K2HgSnSe4 (I-42m): calculated and measured properties

Volume: experiment: 28.27 Å³/atom (diffraction) | calculated: PET-MAD-S 1.6 (machine-learned potential) 29 Å³/atom; LDA 26.24 Å³/atom; PBEsol 27.86 Å³/atom; SG4 27.94 Å³/atom; r2SCAN+SOC 29 Å³/atom; r2SCAN+rVV10 28.03 Å³/atom; SevenNet-l3i5 (machine-learned potential) 30.36 Å³/atom; HSEsol 27.96 Å³/atom; PBE 30.37 Å³/atom; HSE06 29.6 Å³/atom; PET-OMAD-S (machine-learned potential) 27.79 Å³/atom; PBEsol+D3(BJ) 25.78 Å³/atom; r2SCANh 28.97 Å³/atom; r2SCAN 29.06 Å³/atom
Lattice constant a: experiment: 8.068 Å (diffraction) | calculated: r2SCAN 8.12 Å; HSE06 8.19 Å; PBEsol 8.01 Å
Lattice constant c: experiment: 6.95 Å (diffraction) | calculated: PBEsol 6.971 Å; HSE06 7.06 Å; r2SCAN 7.053 Å